Computed values

With r2SCAN+U, we obtain for fluorite-type MnF2 a ΔE_f of -2.93 eV atom⁻¹. In experiments on MnF2 (P42/mnm), the formation enthalpy is -190 kcal/mol, or -2.75 eV/atom (298 K).
With r2SCAN+rVV10, we obtain for CdBeSiS4 in I-4 a volumetric mass density of 3.30 g/cm^3, a formation energy ΔE_cp relative to the most competing phases of 26 meV per atom and an E_coh of 4.08 eV atom⁻¹.
With r²SCAN, we obtain for intermetallic V2TcFe in Fm-3m a ΔE_f of -0.22 eV atom⁻¹.
Calculations on B2S3 in P-6c2 with vdW-DF3-opt2 yield a total magnetic moment per atom of 0.00 μ_B/atom.
Calculations on intermetallic Sc2ZrGa in P-3m1 with r²SCAN yield a ΔE_f of -0.38 eV atom⁻¹.
Calculations on ordered GaSb0.5As0.5 in Pna2_1 with r2SCAN+rVV10 yield an average volume per atom of 25.3 Å^3/atom.
With r2SCAN+rVV10, we obtain for 6R-TaS2 (remark: the magnetic order is undecided) a total magnetic moment per atom of 0.08 μ_B/atom.
With r2SCAN+rVV10, we obtain for γ-BiB3O6 in P2_1/c a bulk modulus B_0 of 87 GPa. Experimentally, BiB3O6 (C2) has a bulk modulus of 38 GPa (high-pressure powder XRD).
With the study of doping limits (r2SCAN, against HSE06's band edges), we obtain for Al4SiC4 in Pnma a p-type doping limit relative to the valence band maximum of 1.14 eV, an n-type Fermi-level limit below E_C of 0.50 eV and a doping limit (lesser of n-type and p-type) of 0.50 eV.
Calculations on PbB2O4 in P2/c with r²SCAN yield a bulk modulus B_0 of 57 GPa.
Calculations on the cesium magnesium fluoride Cs2MgF4 in I4/mmm with HSE06 yield a calculated minimum vertical gap between the valence and conduction bands of 8.60 eV.
With r2SCAN+rVV10, we obtain for Na5Ir8B8 in I4/mmm an average volume per atom of 16.5 Å^3/atom.
With HSEsol, we obtain for Cu3PSe3S in Cm a calculated E_g of 1.40 eV.
Calculations on Pb2YSbO6 in R3 with r²SCAN yield a ΔE_f of -2.06 eV atom⁻¹.
Calculations on the (3 2 1) facet of intermetallic HfW7 in Im-3m with GGA-PBEsol yield a surface energy σ of 3.60 J m-2.
With r²SCAN, we obtain for Zr2AgH3 in P4/mmm a ΔE_f of -0.47 eV atom⁻¹.
With r2SCANh, we obtain for the barium silver molybdenum oxide Ba4AgMo5O20 in P-1 (remark: the magnetic order is undecided) a max. atomic moment of 0.50 μB, a magnetic polarization J of 0.00 T and an energy of the lowest non-ferromagnetic order relative to the ferromagnetic state of 0.0 meV per magnetic atom.
With r²SCAN, we obtain for Cu3TaSe2S2 in F-43m a total magnetic moment per atom of 0.00 μ_B/atom.
Calculations on Li8Ba3Ca3Si4N12 in P2 with r2SCAN+U ΔSCF, scaled to measurement yield an estimated lowest 4f→5d absorption energy of Ce³⁺ of 2.11 eV.
Calculations on the (021) surface of LiNi2ScO4 in Cmmm with r²SCAN yield a H2 adsorption energy ΔE_ads in the molecular state from r2SCAN of -0.11 eV.
With r²SCAN, we obtain for the (30-32) facet of intermetallic Ba3Pt7Ag8 in P-62m an E_vac − E_F of 3.87 eV.
Calculations on rock-salt ZrS in Fm-3m with r²SCAN yield an average volume per atom of 17.8 Å^3/atom. As measured, ZrS (P4/nmm) has a volume of 19.88 Å³/atom (diffraction).
With r²SCAN, we obtain for the (2 1 1) facet of intermetallic Pd2Pt3Al2 in Ibam a surface energy σ of 1.76 J m-2.
Calculations on the copper selenide Cu7Se4 in R-3m with r²SCAN yield a ΔE_f of -0.15 eV atom⁻¹.